Calculated properties

We ran r²SCAN+rVV10 on a sheet of 2H-WTe2 (P63/mmc) (2 layers) and found that its VBM depth below vacuum is 4.82 eV.

We ran DFT (PBEsol) on the (010) surface of Cd3ZnSSe3 (Cm) (10.4 Å film) and found that its VBM depth below vacuum is 5.78 eV.

We ran rev-vdW-DF2 on a free-standing 2D crystal of SnSO4 (Pnma) (layer count 2) and found that its VBM depth below vacuum is 8.31 eV.

We ran PBE+D3 on the xenotime-type LuPO4(110) surface (thickness t = 7.2 Å) and found that its VBM depth below vacuum is 7.27 eV.

When a free-standing 2D crystal of skippenite (Bi2Se2Te) (R-3m) (layer count 2) is calculated with DFT-LDA, the VBM depth below vacuum is 5.73 eV.

We ran HSE06@PBE on the (10-10) surface of Ga5AlN6 (P31m) (9.6 Å film) and found that its VBM depth below vacuum is 6.78 eV.

When a (0001) film of Ce2O3 (about 12 Å thick, with S for the outermost O) is calculated with r2SCAN meta-GGA, the VBM depth below vacuum is 5.70 eV.

When a free-standing 2D crystal of PtSnS2Se2 (C2/m) (layer count 2) is calculated with rev-vdW-DF2, the VBM depth below vacuum is 5.98 eV.

We ran DFT (PBE) on a (11-20) film of MgTe (about 9 Å thick, with Se for the outermost Te) and found that its VBM depth below vacuum is 6.06 eV.

We ran TPSS on a free-standing 2D crystal of orthorhombic GeS (layer count 3) and found that its VBM depth below vacuum is 4.93 eV. Experimentally, GeS (orthorhombic (GeS-type, Pnma)) has an ionisation energy of 5.7 eV (photoemission).

When the α-PbF2(001) surface (Pnma) (thickness t = 7.6 Å) is calculated with r2SCAN meta-GGA, the VBM depth below vacuum is 6.70 eV.

We ran DFT (PBEsol) on the PbSn2S3(10-10) surface (P-3m1) (thickness t = 3.6 Å) and found that its VBM depth below vacuum is 4.44 eV.